Calculated properties

With B3LYP, we obtain for CuCd(SeO3)2 in P21/c an energy of formation of -0.9 eV/atom.
Calculations on Y3Al5O12 garnet with BLYP yield a volume of 11 Å³/atom. Experimentally, it has a volume of 10.80 Å³/atom (293 K, diffraction).
With r²SCAN-L, we obtain for Ti3GeC2 in P63/mmc an energy of formation of -0.9 eV/atom.
With HSE06+D3, we obtain for red lead (Pb3O4) an energy of formation of -1.0 eV/atom. In experiments on it, the formation enthalpy is -718.4 kJ/mol (298.15 K).
Calculations on Eu3Sb4S9 in Pnma with HSE06+D3 yield a calculated least direct gap of 0.72 eV.
Calculations on α-InCl in P213 with r²SCAN+D4 yield an energy of formation of -1.0 eV/atom. In the lab, InCl (P213) shows a formation enthalpy of -186 kJ/mol (cubic).
Calculations on BiCuOSe in P4/nmm with r²SCAN yield a longitudinal speed of sound of 3.84 km/s, a transverse speed of sound of 1.93 km/s and a Debye temperature of 246 K. Experimentally, BiCuOSe (P4/nmm) has a longitudinal speed of sound of 3290 m/s (298 K), a transverse speed of sound of 1.9 km/s (polycrystal, 295 K, ultrasonic pulse-echo) and a Debye temperature of 243 K (298 K, from elastic constants).
With HISS, we obtain for ZnWO4 in P2/c (on the r2SCAN structure) a calculated band gap of 5.1 eV.